DFT (r2SCAN) run on Fe₃Ir₈Ge (P-62m, No. 189) finished: volume = 14 Å³/atom
DFT (r2SCAN) run on Cu3ScO3 (P2) finished: volume = 12 Å³/atom
DFT (r2SCAN) run on MnRhP (P-62m, No. 189) finished: volume = 13 Å³/atom
r2SCAN+rVV10 run on Cu₃Nb₂N₃S (Pca2₁, No. 29) finished: volume = 13 Å³/atom
DFT (r2SCAN) run on MgVCr₂C₂ (P6₃/mmc, No. 194) finished: volume = 11 Å³/atom
r2SCAN+rVV10 run on Sn₂WO₇ (Pmma, No. 51) finished: volume = 14 Å³/atom
DFT (r2SCAN) run on Fe3NS2 (P1) finished: volume = 16 Å³/atom
r2SCAN+rVV10 run on ScVAsSe₂ (P4/nmm, No. 129) finished: volume = 23 Å³/atom
DFT (r2SCAN) run on Zr₂Mn₅Sn₃ (R3m, No. 160) finished: volume = 19 Å³/atom
DFT (r2SCAN) run on AcS₂ (P4/mbm, No. 127) finished: volume = 26 Å³/atom
DFT (r2SCAN) run on LiCo₂Rh (P4mm, No. 99) finished: volume = 12 Å³/atom
DFT (r2SCAN) run on MnAlO₃(OH) (Pm, No. 6) finished: volume = 8 Å³/atom
r2SCAN+rVV10 run on BiSnGeO5 (P1) finished: volume = 13 Å³/atom
DFT (r2SCAN) run on Cs₂NaAlF₆ (Fm-3m, No. 225) finished: volume = 16 Å³/atom; vs measured: Cs2NaAlF6 (R-3m): volume 16.46 Å³/atom (diffraction)
DFT (PBEsol) run on LiFe₃PdGa₃Al₂ (P4/nmm, No. 129) finished: volume = 12 Å³/atom
DFT (r2SCAN) run on Ba₄CoS₅ (Pmc2₁, No. 26) finished: volume = 29 Å³/atom
r2SCAN+rVV10 run on Bi₂WO₇ (Cc, No. 9) finished: volume = 16 Å³/atom
DFT (r2SCAN) run on CrGe₃ (Cmmm, No. 65) finished: volume = 20 Å³/atom
DFT (r2SCAN) run on ZrTi₂N₄ (Pnma, No. 62) finished: volume = 10 Å³/atom
r2SCAN+rVV10 run on AgS (Cmce, No. 64) finished: volume = 21 Å³/atom
DFT (r2SCAN) run on W₄Si₃ (P4/nmm, No. 129) finished: volume = 14 Å³/atom
DFT (r2SCAN) run on TaGaC (P-3m1, No. 164) finished: volume = 14 Å³/atom
DFT (PBEsol) run on LiNbFeGa (F-43m, No. 216) finished: volume = 13 Å³/atom
DFT (r2SCAN) run on ThFe (Cmcm, No. 63) finished: volume = 23 Å³/atom
DFT (r2SCAN) run on GdCo₄B (P6/mmm, No. 191) finished: volume = 12 Å³/atom
r2SCAN+rVV10 run on ThCu₅Sb₃ (Pm, No. 6) finished: volume = 19 Å³/atom
r2SCAN+rVV10 run on Al₂WTe₄ (P2₁/m, No. 11), treated as non-magnetic finished: volume = 33 Å³/atom
r2SCAN+rVV10 run on ZrSi₂S₆ (C2/c, No. 15) finished: volume = 22 Å³/atom
r2SCAN+rVV10 run on GaSn₂Sb (R3m, No. 160) finished: volume = 32 Å³/atom
DFT (r2SCAN) run on ScGa3O3 (C2/m) finished: volume = 14 Å³/atom
r2SCAN+U run on CoSnO₄ (Pbcn, No. 60) finished: volume = 11 Å³/atom
r2SCAN+U run on Cu₂NiCl₆ (C2/m, No. 12) finished: volume = 22 Å³/atom